First-principles data

Co2AlSi2 (P-3m1) was studied in DFT (r2SCAN), where its lattice parameter a equals 3.893 Å, its lattice parameter c equals 4.583 Å, its density ρ equals 5.548 g/cm³, its average nearest-neighbor distance ⟨dNN⟩ equals 2.270 Å, its shortest bond length from Si to its first coordination sphere equals 2.246 Å and its first-shell Si bond distance (max.) equals 2.757 Å.

Within DFT-PBEsol, AlB2-type ScB2 (P6/mmm, #191) ((0001)-plane biaxial strain: -0.8%) is found to have a lattice parameter a of 3.103 Å, a lattice parameter c of 3.499 Å, a density ρ of 3.788 g/cm³, an average nearest-neighbor distance ⟨dNN⟩ of 2.029 Å, a shortest bond length from Sc to its first coordination sphere of 2.504 Å and a first-shell Sc bond distance (max.) of 2.504 Å. In the lab, unstrained ScB2 (AlB2 type, P6/mmm) shows a = 3.146, c = 3.517 Å. In the lab, unstrained ScB2 (hexagonal, P6/mmm) shows a density of 3.67 g/cm³ (theoretical density).

Within hybrid DFT (HSE06), InGa3AlN5 (R3m, #160) ((0001)-plane biaxial strain: +0.8%) is found to have a lattice parameter a of 3.252 Å, a lattice parameter c of 39.66 Å, a density ρ of 5.775 g/cm³, an average nearest-neighbor distance ⟨dNN⟩ of 1.946 Å, a shortest bond length from Ga to its first coordination sphere of 1.921 Å and a first-shell Ga bond distance (max.) of 1.983 Å.

ZrTe (P-6m2) (-1.5% uniaxial strain along [11-20]) was studied in DFT (r2SCAN), where its lattice parameter a equals 3.803 Å, its lattice parameter c equals 3.886 Å, its density ρ equals 7.538 g/cm³, its average nearest-neighbor distance ⟨dNN⟩ equals 2.921 Å, its shortest bond length from Zr to its first coordination sphere equals 2.921 Å and its first-shell Zr bond distance (max.) equals 2.930 Å. In experiments on unstrained ZrTe (P-6m2), a = 3.764, c = 3.86 Å (295 K, powder X-ray diffraction).

Within hybrid DFT (HSE06), ZnTe (P6_422, #181) ((11-20)-plane biaxial strain: +2.4%) is found to have a lattice parameter a of 4.373 Å, a lattice parameter c of 9.963 Å, a density ρ of 5.949 g/cm³, an average nearest-neighbor distance ⟨dNN⟩ of 2.719 Å, a shortest bond length from Te to its first coordination sphere of 2.709 Å and a first-shell Te bond distance (max.) of 2.741 Å. When unstrained ZnTe (cubic, F-43m) is measured, the density is 5.72 g/cm³ (298 K).

Cu2FeI4 (I-42m, #121) was studied in hybrid DFT (HSE06), where its lattice parameter a equals 6.158 Å, its lattice parameter c equals 12.20 Å, its density ρ equals 4.957 g/cm³ and its average nearest-neighbor distance ⟨dNN⟩ equals 2.648 Å.

Within DFT (r2SCAN), B2NP (Pmn21) (-0.75% uniaxial strain along [010]) is found to have a lattice parameter a of 2.885 Å, a unit-cell parameter b of 5.026 Å, a lattice parameter c of 4.747 Å, a density ρ of 3.213 g/cm³, an average nearest-neighbor distance ⟨dNN⟩ of 1.677 Å and a shortest bond length from N to its first coordination sphere of 1.576 Å.

TaVIr2O8 (Immm) (-0.5% biaxial strain in the (001) plane) was studied in DFT (r2SCAN), where its lattice parameter a equals 6.154 Å, its unit-cell parameter b equals 6.414 Å, its lattice parameter c equals 6.514 Å, its density ρ equals 9.614 g/cm³, its average nearest-neighbor distance ⟨dNN⟩ equals 1.963 Å and its shortest bond length from Ir to its first coordination sphere equals 1.985 Å.

rocksalt ZnO (under uniaxial strain of -1% in the [111] direction) was studied in DFT (r2SCAN), where its lattice parameter a equals 4.262 Å, its density ρ equals 6.984 g/cm³, its average nearest-neighbor distance ⟨dNN⟩ equals 2.131 Å, its shortest bond length from O to its first coordination sphere equals 2.131 Å, its first-shell O bond distance (max.) equals 2.131 Å and its average transverse strain equals 0.291 %. In the lab, unstrained ZnO (Fm-3m) shows a = 4.28 Å (powder, energy-dispersive synchrotron X-ray diffraction). In the lab, unstrained ZnO (rock salt, Fm-3m) shows a density of 6.91 g/cm³.

Within DFT (r2SCAN), GaAl2BN4 (I-42m, #121) ((001)-plane biaxial strain: -3%) is found to have a lattice parameter a of 4.118 Å, a lattice parameter c of 8.533 Å, a density ρ of 4.373 g/cm³, an average nearest-neighbor distance ⟨dNN⟩ of 1.708 Å, a shortest bond length from N to its first coordination sphere of 1.603 Å and a first-shell N bond distance (max.) of 1.603 Å.

Within DFT (r2SCAN), RuB (P-6m2) (+2.4% biaxial strain in the (11-20) plane) is found to have a lattice parameter a of 2.899 Å, a lattice parameter c of 2.913 Å, a density ρ of 8.934 g/cm³, an average nearest-neighbor distance ⟨dNN⟩ of 2.199 Å, a shortest bond length from Ru to its first coordination sphere of 2.199 Å and a first-shell Ru bond distance (max.) of 2.223 Å. In experiments on unstrained RuB (P-6m2), a = 2.851, c = 2.855 Å (experimental value quoted from the source's ref. 10).

Within DFT (r2SCAN), Pt2CuZn (I4/mmm, #139) is found to have a lattice parameter a of 3.974 Å, a lattice parameter c of 6.987 Å, a density ρ of 15.63 g/cm³ and an average nearest-neighbor distance ⟨dNN⟩ of 2.646 Å.

TiNiGa (P-62m) was studied in DFT (r2SCAN), where its lattice parameter a equals 6.738 Å, its lattice parameter c equals 3.118 Å, its density ρ equals 7.164 g/cm³, its average nearest-neighbor distance ⟨dNN⟩ equals 2.485 Å, its shortest bond length from Ga to its first coordination sphere equals 2.408 Å and its first-shell Ga bond distance (max.) equals 2.477 Å. In the lab, it shows a = 6.798, c = 3.167 Å (diffraction).

Within DFT (r2SCAN), Au3Ag2 (C2/m, #12) ((001)-plane biaxial strain: -2.4%) is found to have a lattice parameter a of 9.396 Å, a unit-cell parameter b of 2.842 Å, a lattice parameter c of 7.240 Å, a density ρ of 15.55 g/cm³, an average nearest-neighbor distance ⟨dNN⟩ of 2.842 Å and a shortest bond length from Ag to its first coordination sphere of 2.842 Å.

Within DFT (r2SCAN), Hg3SSe2 (P3m1, #156) is found to have a lattice parameter a of 4.310 Å, a lattice parameter c of 21.17 Å, a density ρ of 7.721 g/cm³, an average nearest-neighbor distance ⟨dNN⟩ of 2.629 Å, a shortest bond length from Hg to its first coordination sphere of 2.571 Å and a first-shell Hg bond distance (max.) of 2.695 Å.

Within DFT (r2SCAN), In5GaAs3PSb2 (P1) (-1.2% biaxial strain in the (010) plane) is found to have a lattice parameter a of 6.077 Å, a unit-cell parameter b of 6.226 Å, a lattice parameter c of 9.593 Å, a density ρ of 5.512 g/cm³, an average nearest-neighbor distance ⟨dNN⟩ of 2.575 Å and a shortest bond length from Ga to its first coordination sphere of 2.415 Å.